Simulation summary

DFT-r2SCAN gives La2PdCu (space group P4/mmm) a C13 of 47.86 GPa, a C33 of 89.79 GPa, a C44 of 13.30 GPa, a Poisson's ratio from the Hill-averaged bulk and shear moduli of 0.379, a longitudinal sound speed in the polycrystalline material of 3.364 km/s and an isotropic aggregate VS of 1.487 km/s.
HSE06+D3 predicts that N2O (space group Pnma) has a computed lowest direct band-gap energy E_dir of 7.727 eV and a mh* (harmonic average over directions) of 3.720 mₑ.
WC predicts that L10 TiIr (-1.6% [001] uniaxial strain) has an average volume per atom of 14.6 Å^3/atom. In experiments on unstrained TiIr (P4/mmm), the volume is 14.74 Å³/atom (diffraction).
DFT-r2SCAN gives MnAlSn (space group No. 129) (parallel spins) a DOS within ~0.4 eV of EF of 0.465 states/eV per atom, an electron spin polarization in an energy window around EF of -32.89 % and a highest spin magnetic moment among all atomic sites of 3.320 Bohr magnetons.
DFT-PBEsol gives Pu₃Al (space group No. 99) a magnetization M of 0.00 μB per atom.
rev-vdW-DF2 predicts that ZrMo₂O₈ (space group No. 164) (+2% [112̄0] uniaxial strain) has an average volume per atom of 15.0 Å^3/atom. Experiment gives unstrained ZrMo2O8 (C2/c) a volume of 13.00 Å³/atom (diffraction).
PBE+U predicts that EuRe₄Ge₂ (space group No. 58) has a highest spin magnetic moment among all atomic sites of 6.660 Bohr magnetons.
DFT-PBEsol predicts that LiMgFeO₃ (space group No. 44) (-0.75% [001] uniaxial strain) (remark: doubtful: it relaxed to a cell whose proportions differ from the given one's by over 8%) has a computed energy band gap of 0.40 eV.